| formula | space group | system | lab value | theory | remark | result |
|---|---|---|---|---|---|---|
| R-phase BiFeO₃ | - | - | ordered moment 4.11 μB (rhombohedrally distorted perovskite, single crystal, for Fe) | DFT-PBE | - | maximum site-projected spin moment 3.701 Bohr magnetons |
| RuIr | P-3m1 | (10-10) surface, 9.4 Å film | - | DFT-r2SCAN | - | surface energy γ 3.0 J/m2 |
| Ta2O5 | Cmmm | (010) surface, 6.5 Å film | - | revPBE | doubtful: it includes the strain energy of another functional's geometry | surface energy γ 0.4 J/m2 |
| Te₈S(100) | C2 | 14.7 Å thin film | - | DFT-PBEsol | - | valence band maximum below the vacuum level 4.7 eV |
| RuCu₂Al₆ | P3̄m1 | substitutional Pd on the Ru site, 1 in every 4 substituted | - | DFT-PBEsol | - | average DOS within approximately ±0.4 eV of the Fermi level 0.358 states/eV per atom |
| MoFeCuMg(110) | P4mm | 7.5 Å thin film | - | DFT-PBE | - | average DOS within approximately ±0.2 eV of the Fermi level 0.755 states/eV per atom; spin polarisation in the vicinity of the Fermi level -26.44 %; maximum site-projected spin moment 2.640 Bohr magnetons |
| body-centered cubic Mo(001) | - | 6.3 Å thin film | work function 4.5 eV (single crystal, (001) face, thermionic emission) | WC | - | E_vac − EF 3.9 eV |
| Ge₃Si₃C₂ | P3m1 | neutral Ge monovacancy (next to 1 C), pure-element reservoirs, 32-atom supercell | - | PET-OMat-S (machine-learned potential) | - | formation energy E_f -0.8 eV |
| 1T-CrTe₂ | - | isolated sheet, layer count 3 | - | rev-vdW-DF2 | - | average DOS within approximately ±0.2 eV of the Fermi level 0.553 states/eV per atom; spin polarisation in the vicinity of the Fermi level 55.76 %; maximum site-projected spin moment 2.695 Bohr magnetons |
| Hf3CN2 | P6322 | - | - | DFT-PBEsol | - | ΔHf -1.6 eV atom⁻¹ |
| Y₂Sc₃N₅ | C2/m | neutral N monovacancy (next to 3 Sc and 3 Y), pure-element reservoirs, 30-atom supercell | - | SevenNet-0 (machine-learned potential) | - | formation energy E_f 3.8 eV |
| PdCoO₂ delafossite | - | - | - | DFT-PBE | - | avg. Fermi velocity vF 4.292 10⁵ m/s |